{"compound": "mercurous tungstate (Hg2WO4)", "space_group": "C2/c", "system": "(22-1) face", "method": "r2SCAN+U", "surface energy σ [J/m2]": 0.31}
{"compound": "tin(IV) sulfate (Sn(SO4)2)", "space_group": "C2/c", "system": "temperature: 300", "method": "HSE06+D3", "largest principal value of the lattice thermal conductivity tensor at 300 K (HSE06, phonon BTE) [W/mK]": 2.40, "κL,avg (300 K, isotopically pure, BTE, HSE06) [W/mK]": 1.24, "relative contribution of four-phonon processes to the scattering of heat-carrying modes at 300 K, from the Boltzmann transport equation with HSE06 [%]": 24.4, "cutoff MFP giving half of the total lattice thermal conductivity at 300 K by the BTE with the HSE06 hybrid functional [nm]": 8.7}
{"compound": "Rb3MnO3", "space_group": "P2_1/c", "method": "DFT (r2SCAN)", "phonon mean free path at 50% cumulative lattice thermal conductivity at 300 K (BTE, r2SCAN) [nm]": 12.2, "four-phonon scattering rate of heat-carrying phonons normalized to their total rate at 300 K (Boltzmann equation, r2SCAN functional) [%]": 10.0}
{"compound": "EuTb2S4", "space_group": "I-42d", "method": "hybrid DFT (HSE06)", "remark": "4f levels left out", "calculated min. direct gap [eV]": 1.64}
{"compound": "Li4Pd3Cu2", "space_group": "P-1", "method": "DFT (r2SCAN)", "magnetic moment [Bohr magnetons per atom]": 0.00}
{"compound": "barium tetragermanate (BaGe4O9)", "space_group": "P321", "method": "DFT (r2SCAN)", "phonon mean free path at 50% cumulative lattice thermal conductivity at 300 K (BTE, r2SCAN) [nm]": 28.7, "four-phonon scattering rate of heat-carrying phonons normalized to their total rate at 300 K (Boltzmann equation, r2SCAN functional) [%]": 6.9}
{"compound": "Ca2Sn", "space_group": "Pnma", "method": "hybrid DFT (HSE06)", "calculated min. direct gap [eV]": 0.44, "crystallographic density Dx [g/cm^3]": 3.41, "energy above the convex hull of competing phases [meV atom⁻¹]": -58, "lab value": "band gap = 0.9 eV (298 K, from conductivity slope or optical absorption edge, not stated which), density = 3.47 g/cm³ (single crystal, 273 K)"}
{"compound": "SrV4O10", "space_group": "P-1", "system": "gap: own, wavelength: 633, thickness: 200", "method": "r2SCAN+U with independent particles and r2SCAN+U's gap, where absorption reaches 1 per μm", "remark": "by direct transitions alone, 0.03 eV above the indirect gap", "threshold energy hν for an absorption coefficient of 1 per micron [eV]": 1.24}
{"compound": "ZrSi2O6", "space_group": "C2/c", "method": "DFT (r2SCAN)", "rigidity modulus [GPa]": 57, "elastic modulus [GPa]": 144}
{"compound": "NdNiGe2", "space_group": "Cmcm", "method": "DFT (r2SCAN)", "remark": "4f moments left out", "magnetic moment [Bohr magnetons per atom]": 0.00}
{"compound": "Nb3C", "space_group": "Pmmn", "system": "(120) surface", "method": "DFT (r2SCAN)", "surface energy σ [J/m2]": 2.72}
{"compound": "Sc2Ag3", "space_group": "I4/mmm", "method": "r2SCAN, from the Fermi surface", "⟨ωp⟩ [eV]": 4.23}
{"compound": "(10-10)-oriented LiPd6In8 surface", "space_group": "R-3", "method": "DFT (r2SCAN)", "surface energy σ [J/m2]": 0.94}
{"compound": "inverse perovskite Ca3TlN", "method": "the Boltzmann equation for a metal (r2SCAN, scaled by Ziman's formula, with PBEsol's spin-orbit correction)", "ρph(77 K) from Ziman's formula (r2SCAN, with any SOC correction) [μΩ cm]": 9.04}
{"compound": "SrV4O9", "space_group": "P4/n", "method": "DFT (r2SCAN)", "average volume per atom [Å³/atom]": 13.3, "lab value": "volume = 13.19 Å³/atom (diffraction)"}
{"compound": "(010)-oriented PdCu5Al2 surface", "space_group": "Pbam", "method": "DFT (r2SCAN)", "surface energy σ [J/m2]": 1.76}
{"compound": "titanium monophosphide (TiP)", "space_group": "P6_3/mmc", "method": "DFT (r2SCAN)", "crystallographic density Dx [g/cm^3]": 4.23, "energy above the convex hull of competing phases [meV atom⁻¹]": -178, "cohesive energy [eV atom⁻¹]": 5.35, "Fermi-level density of states [per eV per atom]": 0.39, "lab value": "density = 4.08 g/cm³ (crystal or theoretical maximum density)"}
{"compound": "NbNi8", "space_group": "I4/mmm", "method": "r2SCAN+rVV10", "bulk modulus B0 [GPa]": 231}
{"compound": "Ag2BeSiSe4", "space_group": "I-4", "system": "(103) surface", "method": "DFT (r2SCAN)", "surface energy σ [J/m2]": 0.45}
{"compound": "La2Cu7Ga3", "space_group": "P2/m", "method": "DFT (r2SCAN)", "bulk modulus B0 [GPa]": 104}
{"compound": "Zr3TiGe4O12", "space_group": "Pm", "system": "(100) surface", "method": "DFT (r2SCAN)", "remark": "may be polar", "surface energy σ [J/m2]": 1.25}
{"compound": "AgGaTeSe", "space_group": "I2_12_12_1", "method": "r2SCAN's bands fitted to HSE06's (with spin-orbit coupling)", "E_CBM − E_VBM of the bands used (HSE06+SOC) [eV]": 1.18}
{"compound": "CaMg2NiGe3", "space_group": "C2/m", "system": "(001) surface, no spin", "method": "DFT (r2SCAN)", "workfunction [eV]": 3.20}
{"compound": "Mg3Si9B36C", "space_group": "R3m", "method": "DFT (r2SCAN)", "ΔEf [eV atom⁻¹]": -0.14}
{"compound": "(111)-oriented CsCl-type TiTc surface", "method": "DFT (r2SCAN)", "surface energy σ [J/m2]": 2.88}
{"compound": "Mg3NiO4", "space_group": "Pm-3m", "method": "DFT (r2SCAN)", "ΔEf [eV atom⁻¹]": -2.54}
{"compound": "calcite-type GaBO3", "space_group": "R-3c", "method": "hybrid DFT (HSE06)", "calculated min. direct gap [eV]": 6.24, "calculated energy gap including spin-orbit interaction [eV]": 6.24, "crystallographic density Dx [g/cm^3]": 4.98, "energy above the convex hull of competing phases [meV atom⁻¹]": -8}
{"compound": "(01-12)-oriented Sc3AsS2 surface", "space_group": "P-3m1", "method": "DFT (r2SCAN)", "surface energy σ [J/m2]": 0.64}
{"compound": "LiNb7O12", "space_group": "P2_1/c", "method": "r2SCANh", "calculated min. direct gap [eV]": 0.81, "calculated energy gap including spin-orbit interaction [eV]": 0.81, "crystallographic density Dx [g/cm^3]": 5.60, "energy above the convex hull of competing phases [meV atom⁻¹]": 65}
{"compound": "(10-12)-oriented Ba3(BO3)As surface", "space_group": "P6_3/mmc", "method": "r2SCAN+rVV10", "ionization energy [eV]": 1.97}
{"compound": "Cu2GaAlS4", "space_group": "I-4", "method": "an optimally tuned hybrid (PBE-based)", "tuned amount of Fock exchange in the short range [%]": 26.1, "spatial spread of the Wannier orbital on which the hybrid functional is tuned [Å²]": 3.38}
{"compound": "ScGaS3", "space_group": "Cmc2_1", "system": "temperature: 900, carriers: electrons, doping: 19", "method": "DFT (r2SCAN)", "thermoelectric power factor (PF) anisotropy ratio, best/worst axis, with electron doping optimised for the best axis (AMSET, T = 900 K)": 70.9, "maximum n-type thermoelectric figure of merit at 900 K for an assumed κL": 0.55, "electron DP constant [eV]": 0.8, "high-frequency dielectric constant used as input to AMSET": 6.0}